Computed values

* Rb in Im-3m: AM05 bulk modulus 3 GPa; vs expt.: bulk modulus = 2.6 GPa (cubic, 298 K)
* ZrSnS4 in I-4: PBEsol bulk modulus 11 GPa
* antifluorite Mg2Ge in Fm-3m: PBE bulk modulus 50 GPa; vs expt.: bulk modulus = 54.6 GPa (Voigt average from measured stiffnesses)
* trigonal trimagnesium diarsenide: PBE bulk modulus 53 GPa
* In2AlP2As in I-4m2: LDA bulk modulus 74 GPa
* hcp scandium: PET-OMAD-S (machine-learned potential) bulk modulus 48 GPa; vs expt.: bulk modulus = 56.9 GPa
* titanium diboride in P6/mmm, on the lattice of MgB2: PET-OMAD-S (machine-learned potential) bulk modulus 163 GPa; vs expt.: unstrained TiB2 (P6/mmm): bulk modulus = 251 GPa (298 K, adiabatic)
* TlBiS2 in R-3m, at 2 GPa: PBEsol bulk modulus 57 GPa; vs expt.: TlBiS2 (R-3m): bulk modulus = 37.65 GPa (powder, equation of state under pressure)
* CdHgS2 in P-4m2: PET-OMAD-S (machine-learned potential) bulk modulus 59 GPa
* HgZn2S3 in P3m1: PBEsol bulk modulus 70 GPa
* lithium hydride in Fm-3m: PET-OMAD-S (machine-learned potential) bulk modulus 37 GPa; vs expt.: bulk modulus = 31.67 GPa (single crystal, 298 K, natural Li isotopes, adiabatic)
* LiYSe2 in R-3m: PET-OMAD-S (machine-learned potential) bulk modulus 43 GPa
* scheelite-type barium tungsten oxide in I41/a: PBEsol bulk modulus 63 GPa; vs expt.: bulk modulus = 57 GPa (scheelite, powder x-ray diffraction under pressure)
* B2 RuTi in Pm-3m: PET-MAD-S 1.6 (machine-learned potential) bulk modulus 167 GPa
* LiBeP in P4/nmm: PBEsol bulk modulus 65 GPa
* In2Ni in I4/mcm: MACE-MPA-0 (machine-learned potential) bulk modulus 72 GPa
* rock-salt TiC in Fm-3m: PBE bulk modulus 253 GPa; vs expt.: bulk modulus = 242 GPa (rock-salt)
* rocksalt calcium monotelluride: rev-vdW-DF2 bulk modulus 39 GPa; vs expt.: bulk modulus = 42 GPa (rock-salt)
* MgCu2 Laves phase: PET-OMAD-S (machine-learned potential) bulk modulus 95 GPa; vs expt.: bulk modulus = 87.99 GPa (298 K, adiabatic)
* hcp Mg in P63/mmc: r2SCAN bulk modulus 40 GPa; vs expt.: bulk modulus = 35.6 GPa (experimental value quoted from the AIP Handbook)
* TiSiC2 in P-4m2, -2% biaxial strain in the (110) plane: PBEsol bulk modulus 205 GPa
* cubic SrF2 in Fm-3m: PBEsol bulk modulus 73 GPa; vs expt.: bulk modulus = 67 GPa
* TiMo2 in I4/mmm: PET-MAD-S 1.6 (machine-learned potential) bulk modulus 162 GPa
* molybdenum in Im-3m: PBE bulk modulus 261 GPa; vs expt.: bulk modulus = 272 GPa (body-centred cubic, XRD in diamond-anvil cell)
* YLu2B6 in R-3m: PET-OMAD-S (machine-learned potential) bulk modulus 206 GPa
* cubic nickel diphosphide in Pa-3: PBEsol bulk modulus 165 GPa
* HfZr2AlN4 in I-4m2: PBEsol bulk modulus 263 GPa
* MgSc3B8 in P6/mmm: PET-OMAD-S (machine-learned potential) bulk modulus 168 GPa
* BaHg in R-3m: PBEsol bulk modulus 29 GPa
* HfZr2N3 in P-3m1: PET-OMat-S (machine-learned potential) bulk modulus 240 GPa
* MoZrTiN3 in I4mm: PET-OMAD-S (machine-learned potential) bulk modulus 246 GPa
* BeZn2S3 in P3m1: PBEsol bulk modulus 84 GPa